Computed values

When HgGeO3 in R-3c is calculated with PBEsol, the volume per atom is 10.8 Å³/atom.
We ran SevenNet-0 (machine-learned potential) on the Al-Fe-Co compound AlFeCo2 in P4/mmm and found that its volume per atom is 11.9 Å³/atom.
When the Fe-Pt-Pd-Ni compound Fe2Pt3PdNi2 in Pmm2 is calculated with EAM (force field), the volume per atom is 12.8 Å³/atom.
When ordered Hf0.5Ti0.5O2 in P2_12_12 is calculated with PBEsol, the volume per atom is 11.1 Å³/atom.
We ran MACE-MPA-0+D3(BJ) (machine-learned potential) on In3GaTe2Se2 in P3m1 and found that its volume per atom is 31.2 Å³/atom.
We ran PBEsol on the W-Re-Mo compound W6ReMo in P2/m (2:2 superlattice) and found that its volume per atom is 15.5 Å³/atom.
We ran PBEsol on magnesium zinc cadmium telluride (Mg2ZnCdTe4) in P-4m2 (3:3 superlattice) and found that its volume per atom is 32.2 Å³/atom.
When MoWSSe3 in P3m1 (1:1 superlattice) is calculated with GFN1-xTB (tight binding), the volume per atom is 18.7 Å³/atom.
When ordered Cd0.5Hg0.5As2 in P222_1 (2:2 superlattice) is calculated with PET-OMAD-S (machine-learned potential), the volume per atom is 25.1 Å³/atom.
We ran SevenNet-l3i5 (machine-learned potential) on ordered Mg0.5Zn0.5O in Pmc2_1 and found that its volume per atom is 12.3 Å³/atom.
We ran MACE-MPA-0 (machine-learned potential) on MgZnSnSiO6 in R3 (2 + 2 superlattice) and found that its volume per atom is 10.1 Å³/atom.
We ran PBEsol on zirconium platinum germanide (ZrPtGe) in F-43m and found that its volume per atom is 19.2 Å³/atom. In the lab, ZrPtGe (Pnma) shows a volume of 16.91 Å³/atom (295 K, diffraction).
When Co2Zn2O2TeSe in P3m1 (1:1 superlattice) is calculated with PBEsol, the volume per atom is 16.5 Å³/atom.
We ran PBEsol on orthorhombic PtSi in Pnma and found that its volume per atom is 14.9 Å³/atom. Experimentally, it has a volume of 14.95 Å³/atom (diffraction).
When Sn2Si2CGe3 in Pmm2 is calculated with SCAN, the volume per atom is 21.3 Å³/atom.
We ran BLYP on ZnInPS in R3m and found that its volume per atom is 25.3 Å³/atom.
We ran PET-OMAD-S (machine-learned potential) on SnPbSi2Ge4 in P3m1 (1:1 superlattice) and found that its volume per atom is 25.5 Å³/atom.
We ran PBEsol on the Pt-Au compound PtAu4 in R-3m and found that its volume per atom is 16.5 Å³/atom.
When AlInGaP2As in Pmm2 (2:2 superlattice) is calculated with MS2, the volume per atom is 22.9 Å³/atom.
We ran PBE on PtAg4 in R-3m and found that its volume per atom is 17.1 Å³/atom.
When face-centered cubic Rh is calculated with PBEsol, the volume per atom is 13.5 Å³/atom. Experimentally, it has a volume of 13.75 Å³/atom (diffraction).
We ran PBEsol on magnesium cadmium phosphide (Mg2CdP2) in P-4m2 and found that its volume per atom is 19.4 Å³/atom.
We ran PBEsol on TaVCN in Pmn2_1 (1:1 superlattice) and found that its volume per atom is 9.9 Å³/atom.
When Sn2Ge2SSeTe2 in Pm (4:4 superlattice) is calculated with rev-vdW-DF2, the volume per atom is 27.4 Å³/atom.
When K2TaNbO6 in R-3m (2 + 2 superlattice) is calculated with PBE, the volume per atom is 13.1 Å³/atom.
When tetragonal PbTiO3 in P4mm is calculated with PBEsol (remark: doubtful: it relaxed to a cell whose proportions differ from the given one's by over 8%), the volume per atom is 12.5 Å³/atom. When it is measured, the volume is 12.67 Å³/atom (158 K, diffraction).
We ran PET-OMat-S (machine-learned potential) on Ta4Nb2C3N3 in P-62m (1:1 superlattice) and found that its volume per atom is 11.3 Å³/atom.
When the Ag-Au-Cu-Sn compound AgAuCu2Sn2 in P4/mmm (2:2 superlattice) is calculated with r2SCAN, the volume per atom is 18.2 Å³/atom.
We ran SevenNet-0 (machine-learned potential) on Na2Ag2TeSe in P4mm (1:1 superlattice) and found that its volume per atom is 24.4 Å³/atom.
When cesium thallium indium chloride (Cs2TlInCl6) in Fm-3m (1:1 superlattice) is calculated with SCAN, the volume per atom is 33.6 Å³/atom.
We ran PBE on HfTaCN in R3m and found that its volume per atom is 11.5 Å³/atom.
We ran AM05 on zirconium tantalum nitride (ZrTaN2) in C2/m and found that its volume per atom is 11.1 Å³/atom.